- Y3Cu4Ge4 [Immm, no. 71]: r²SCAN magnetization M 0.00 Bohr magnetons per atom
- (110)-oriented CeTh3 surface [Pm-3m, no. 221]: PBE electron work function 3.11 eV
- SrO [P6_3/mmc, no. 194]: r²SCAN volume per atom 20.3 Å^3/atom; vs experimental value: SrO (Fm-3m): volume = 17.19 Å³/atom (298 K, diffraction)
- Sc6Pt8F3 [Pm-3m, no. 221]: r2SCAN+rVV10 maximum on-site magnetic moment 0.07 Bohr magnetons, net magnetization 0.02 T, absolute spin polarisation at the Fermi level 68 %, min(E_non-FM) − E_FM 1 meV per magnetic atom
- Lu3InSe5 [P2_1/m, no. 11]: r2SCAN+rVV10 volume per atom 26.9 Å^3/atom
- ScTi3Sb [P4/nmm]: r2SCAN+rVV10 formation energy -0.50 eV atom⁻¹
- ScAlO3 [R3c, no. 161]: r²SCAN low-frequency dielectric constant 14.9
- TbRhSi3 [I4mm, no. 107]: r²SCAN formation energy -0.81 eV atom⁻¹
- (101)-oriented TiCr4Ge3 surface [I4/mcm, no. 140]: learned potential, on a structure that it relaxed and DFT didn't machine-learning force field (MLFF) adsorption energy ΔE_ads of H at a geometry relaxed only with the MLFF -0.85 eV, machine-learning force field (MLFF) adsorption energy ΔE_ads of N at a geometry relaxed only with the MLFF -1.49 eV, ΔE_H* − ΔE_N* (ML potential, geometry relaxed by the same potential and not by DFT) 0.63 eV
- (10-10)-oriented Ba3PN surface [P6_3/mmc, no. 194]: r2SCAN+rVV10 surface formation energy 0.52 J/m2
- LiBaPt [Pnma]: r²SCAN D_calc 7.51 g cm⁻³, decomposition energy (negative if stable) 13 meV atom⁻¹, E_coh 3.73 eV atom⁻¹, DOS(E_F) 0.32 per eV per atom
- Zr2Pb2B [P-3m1]: r²SCAN formation energy -0.32 eV atom⁻¹
- Cu2(acetylenedicarboxylate)(acetylenedicarboxylate)(difluoropyrazine): r2SCAN-D4 energy released on binding CF4 22.1 kJ/mol, energy released on binding NF3 19.5 kJ/mol, largest included sphere D_i 6.41 Å, maximum free sphere diameter D_f 5.7 Å
- Σ7(21-30) zirconium bicrystal with Ge solute at the interface: VASP (PBEsol) specific grain-boundary energy 0.273 J/m2, ΔE_seg -0.678 eV per solute, segregation energy of the most weakly bound segregant -0.678 eV, grain boundary expansion 0.287 Å
- TiFeSi [Ima2, no. 46]: BEEF-vdW D_calc 5.62 g cm⁻³, DOS(E_F) 0.40 per eV per atom; vs experimental value: density = 5.51 g/cm³ (ordered Fe2P-type superstructure, orthorhombic, X-ray density)
- Cs2Pa6As9 [P-31m, no. 162]: PBE D_calc 7.14 g cm⁻³, decomposition energy (negative if stable) 89 meV atom⁻¹, E_coh 4.94 eV atom⁻¹, DOS(E_F) 1.08 per eV per atom